DFT results

Within PET-OMat-S (machine-learned potential), AgGaB4C4 [P2/m] is found to have a mean atomic volume of 11 Å³/atom.

Cd2SeTe [P3m1] (+0.8% biaxial strain in the (0001) plane) was studied in PET-OMat-S (machine-learned potential), where its strain energy equals 0.908 meV atom⁻¹ and its average in-plane stress (tensile positive) equals 0.537 GPa.

Within PET-MAD-S 1.6 (machine-learned potential), CsRbGe2Cl6 [Pm] is found to have a mean atomic volume of 33 Å³/atom.

PbGe7 [I-42m] was studied in MACE-MPA-0 (machine-learned potential), where its VRH shear modulus G equals 28.42 GPa, its modulus of elasticity (Hill average) equals 73.21 GPa, its stiffness matrix element C11 equals 82.59 GPa, its stiffness matrix element C12 equals 44.26 GPa, its stiffness matrix element C13 equals 45.32 GPa and its stiffness matrix element C33 equals 83.10 GPa.

Within PET-OMat-S (machine-learned potential), RbMnTe2 [I-4m2] (ε_biax = +1% in the (100) plane) is found to have a mean atomic volume of 36 Å³/atom.

CuPt-type InGaP2 was studied in PBEsol (remark: without LO-TO splitting), where its highest Γ-point phonon frequency equals 351 cm^-1. In experiments on InGaP2 (alloy, F-43m), the highest zone-centre phonon is 372 cm⁻¹ (infrared transmission).

MgZn3S4 [P3m1] (with the lattice vectors of CdZn3S4) was studied in PET-MAD-S 1.6+D3(BJ) (machine-learned potential), where its bulk modulus equals 64 GPa.

CoNi4Si10 [R-3m] (under uniaxial strain of -1.5% in the [0001] direction) was studied in PBE, where its lattice constant a equals 3.847 angstrom, its unit-cell edge length c equals 46.20 angstrom, its mass density equals 4.833 g/cm³, its average nearest-neighbor distance ⟨dNN⟩ equals 2.316 angstrom, its shortest Ni–X distance (X in the first shell) equals 2.315 angstrom and its first-shell Ni bond distance (max.) equals 2.371 angstrom.

Pb4CGe3 [Amm2] was studied in PBE+D3(BJ) (remark: doubtful: it includes the strain energy of another functional's geometry), where its ΔHf equals 0.7 eV/atom.

KLaZr2O6 [P4/mmm] (with the lattice vectors of KLaTi2O6) was studied in PBEsol (remark: without LO-TO splitting), where its highest Γ-point phonon frequency equals 1024 cm^-1.

Within GFN1-xTB (tight binding), ZrWS4 [P-6m2] (remark: doubtful: it relaxed to a cell whose proportions differ from the given one's by over 8%) is found to have a bulk modulus of 58 GPa.

Within MS2, ZrHf3O8 [I-42d] is found to have a hole conductivity effective mass (directional harmonic mean) of 1.905 m_0.

Within PW91, spinel CdGa2O4 [Fd-3m] is found to have a computed minimum direct energy gap of 1.627 eV. As measured, it has a band gap of 3.5 eV (powder, diffuse reflectance).

Within PBE+D3, Cu2InAlO4 [P-3m1] is found to have a ΔHf of -1.5 eV/atom.

Within SCAN, In5Ga3Te8 [C2] (remark: doubtful: it includes the strain energy of another functional's geometry) is found to have a ΔHf of -0.3 eV/atom.

Within PBE, MgCo6Ge3Si3 [P-6m2] (+2.4% (0001) biaxial strain, out-of-plane dimension fixed) is found to have an average nearest-neighbor distance ⟨dNN⟩ of 2.396 angstrom, a shortest Ge–X distance (X in the first shell) of 2.430 angstrom and a first-shell Ge bond distance (max.) of 2.650 angstrom.